{"formula": "B2NAs", "sg": "P-4m2", "case": "-1% biaxial strain in the (110) plane", "xc": "HSE", "theoretical band gap [eV]": 0.82}
{"formula": "Ti4GeSi", "sg": "P-6m2", "xc": "HSE", "remark": "doubtful: the step to a band edge, which was taken from another method's bands, may not hold here", "theoretical band gap [eV]": 0.00}
{"formula": "AgAl", "sg": "P-6m2", "case": "+2.4% uniaxial strain along [0001]", "xc": "SCAN", "theoretical band gap [eV]": 0.00}
{"formula": "Pb4SSe3", "sg": "Imma", "xc": "GGA-PBE", "theoretical band gap [eV]": 0.22}
{"formula": "chalcopyrite ZnSnAs2", "sg": "I-42d", "xc": "r²SCANh", "theoretical band gap [eV]": 0.58, "lab value": "band gap 0.7 eV (polycrystal, thermal gap from Arrhenius slope of high-temperature conductivity)"}
{"formula": "spinel Zr3N4", "xc": "GGA-PBE", "theoretical band gap [eV]": 0.61, "lab value": "Zr3N4 (phase not stated): band gap 2.2 eV (approximate value)"}
{"formula": "SnCd2Se2Te", "sg": "Immm", "xc": "TPSS", "theoretical band gap [eV]": 0.00}
{"formula": "BN", "sg": "Fmm2", "case": "at 3 GPa", "xc": "LDA", "theoretical band gap [eV]": 2.85, "lab value": "BN (hexagonal, P63/mmc) at ambient pressure: band gap 5.9 eV"}
{"formula": "Ba2PCl", "sg": "R-3m", "case": "+1.6% uniaxial strain along [11-20], other dimensions held", "xc": "GGA-PBEsol", "theoretical band gap [eV]": 1.06}
{"formula": "Y2Sc3AlN6", "sg": "C2/m", "case": "at 10 GPa", "xc": "HSE06+D3(BJ)", "theoretical band gap [eV]": 1.11}
{"formula": "Hf3TiO8", "sg": "P2/m", "xc": "SCAN", "theoretical band gap [eV]": 2.75}
{"formula": "TiHfCN", "sg": "R-3m", "case": "+2% uniaxial strain along [11-20], other dimensions held", "xc": "GGA-PBEsol", "theoretical band gap [eV]": 0.00}
{"formula": "BaCa3Al2Nb2O12", "sg": "I4mm", "case": "on the lattice of BaSr3Al2Nb2O12", "xc": "HSE06@PBE", "theoretical band gap [eV]": 3.03}
{"formula": "TiNi", "sg": "Pm-3m", "case": "on the lattice of TiPt", "xc": "GGA-PBE", "theoretical band gap [eV]": 0.00, "lab value": "unstrained TiNi (austenite, Pm-3m): band gap 0 eV (metallic, no gap)"}
{"formula": "tetragonal Sr2NiMoO6", "xc": "PBE0", "remark": "not the ground state", "theoretical band gap [eV]": 3.80, "lab value": "Sr2NiMoO6 (I4/m): band gap 2.1 eV (nanostructure, optical absorption)"}
{"formula": "GeSiO4", "sg": "P21", "case": "-2.4% biaxial strain in the (100) plane", "xc": "rVV10", "theoretical band gap [eV]": 3.65}
{"formula": "beta-Ge3N4", "sg": "P63/m", "case": "started as P63/m", "xc": "HSEsol", "theoretical band gap [eV]": 3.67}
{"formula": "SnPbTe2", "sg": "R-3m", "xc": "HSE03", "theoretical band gap [eV]": 0.49}
{"formula": "Cu4PtNi2Al", "sg": "R-3m", "case": "at 3 GPa", "xc": "vdW-DF-cx", "theoretical band gap [eV]": 0.00}
{"formula": "VRuSi", "sg": "P31m", "case": "on the lattice of WRuSi", "xc": "r²SCAN+rVV10", "theoretical band gap [eV]": 0.00}
{"formula": "Ge2SiN4", "sg": "R3m", "xc": "revPBE", "theoretical band gap [eV]": 2.02}
{"formula": "Nb2MoWFe8", "sg": "P3m1", "xc": "r²SCAN", "theoretical band gap [eV]": 0.00}
{"formula": "WSSe", "case": "sheet", "xc": "HSE06@PBE", "theoretical band gap [eV]": 2.15}
{"formula": "Mo4SSe7", "sg": "Pm", "case": "+2.4% uniaxial strain along [100]", "xc": "HSE06@PBE", "theoretical band gap [eV]": 1.10}
{"formula": "GaAlO3", "sg": "Cm", "case": "-0.8% biaxial strain in the (100) plane", "xc": "PBE0@PBE", "theoretical band gap [eV]": 5.87, "lab value": "GaAlO3 (alloy, R-3c): band gap 6.45 eV (film, XPS energy-loss onset)"}
{"formula": "RuCo3", "sg": "Cmmm", "xc": "WC", "theoretical band gap [eV]": 0.00}
{"formula": "Ta6NbC7", "sg": "R-3m", "case": "at 6 GPa", "xc": "r²SCAN", "theoretical band gap [eV]": 0.00}
{"formula": "In2O3", "sg": "Pbcn", "xc": "GGA-PBEsol", "theoretical band gap [eV]": 0.70, "lab value": "In2O3 (Ia-3): band gap 2.6 eV (298 K, indirect)"}
{"formula": "GeSi2", "sg": "I-4m2", "case": "-1% biaxial strain in the (001) plane", "xc": "LDA", "theoretical band gap [eV]": 0.32}
{"formula": "ZnCr2O2Se2", "sg": "Cm", "case": "no spin", "xc": "GGA-PBEsol", "theoretical band gap [eV]": 0.00}
{"formula": "Cd", "sg": "Im-3m", "xc": "r²SCAN", "theoretical band gap [eV]": 0.00, "lab value": "Cd (P63/mmc): band gap 0 eV (a metal, no gap)"}
{"formula": "Ta2O5", "sg": "Cmmm", "case": "-2% uniaxial strain along [010]", "xc": "GGA-PBE", "theoretical band gap [eV]": 2.09, "lab value": "unstrained Ta2O5 (phase not stated): band gap 4.0 eV (approximate)"}